Calculations on Na2AgTaTe4 (space group P-42m, tetragonal) with r2SCAN+rVV10 yield a formation enthalpy of -0.5 eV/atom.
Calculations on K4Cr3O6Cl7 (space group P-1, triclinic) with r²SCAN yield a formation enthalpy of -1.8 eV/atom.
Calculations on LiCuMnS2 (space group I212121, orthorhombic) with r²SCAN yield a formation enthalpy of -0.9 eV/atom.
Calculations on layered perovskite Rb2MgF4 with r2SCAN+rVV10 yield a formation enthalpy of -3.4 eV/atom.
Calculations on Ti3Sb (space group Pm-3n) with r²SCAN yield a formation enthalpy of -0.4 eV/atom.
Calculations on Mn3SeS2 (space group Immm, orthorhombic) with HSE yield a formation enthalpy of -1.1 eV/atom.
Calculations on Sr3Lu8O15 (space group Cm, monoclinic) with HSE yield a formation enthalpy of -3.4 eV/atom.
Calculations on Fe3Ge (space group Pm-3m) with r²SCAN yield a formation enthalpy of -0.1 eV/atom.
Calculations on Li2CaCr2F8 (space group P422, tetragonal) with r2SCAN+U yield a formation enthalpy of -3.1 eV/atom.
With r²SCAN, we obtain for Fe2Mo3N6 (space group P63/mcm) a formation enthalpy of -0.4 eV/atom.
Calculations on HfOsAs (space group P-62m, hexagonal) with r²SCAN yield a formation enthalpy of -0.6 eV/atom.
With r2SCAN+rVV10, we obtain for Ta4C2PS2 (space group P63/mmc) a formation enthalpy of -1.0 eV/atom.
With r2SCAN+rVV10, we obtain for natroxalate (sodium oxalate) a formation enthalpy of -1.7 eV/atom. When it is measured, the formation enthalpy is -1318 kJ/mol (298 K).
With r²SCAN, we obtain for CaBeB (space group P63/mmc, hexagonal) a formation enthalpy of 0.2 eV/atom.
With GGA-PBE, we obtain for NbVC2 (space group R-3m, rhombohedral) a formation enthalpy of -0.4 eV/atom.
Calculations on cesium tetrafluoroaluminate (space group C2/c, monoclinic) with r²SCAN yield a formation enthalpy of -3.6 eV/atom.
With r2SCAN+rVV10, we obtain for SrZn2As2 (space group P-3m1, trigonal) a formation enthalpy of -0.8 eV/atom.
Calculations on U2Co3Al (space group P63/mmc, hexagonal) with GGA-PBE yield a formation enthalpy of -0.3 eV/atom.
Calculations on lithium peroxide (space group P21/c, monoclinic) with r²SCAN yield a formation enthalpy of -1.5 eV/atom. As measured, Li2O2 (P63/mmc) has a formation enthalpy of -151.2 kcal/mol (298 K).
With r2SCAN+rVV10, we obtain for δ-AuSn (space group P63/mmc, hexagonal) a formation enthalpy of -0.1 eV/atom. Measurements on it find a formation enthalpy of -0.1596 eV/atom (solution calorimetry).
With r2SCAN+rVV10, we obtain for mercury(II) orthoborate (space group R-3c, rhombohedral) a formation enthalpy of -1.4 eV/atom.
With GGA-PBE, we obtain for TaMoS (space group P4/nmm, tetragonal) a formation enthalpy of -0.3 eV/atom.
Calculations on NaFePd2O6 (space group P21/m, monoclinic) with r2SCAN+U yield a formation enthalpy of -1.0 eV/atom.
Calculations on MnCoZn2 (space group I4/mmm) with r²SCAN yield a formation enthalpy of -0.1 eV/atom.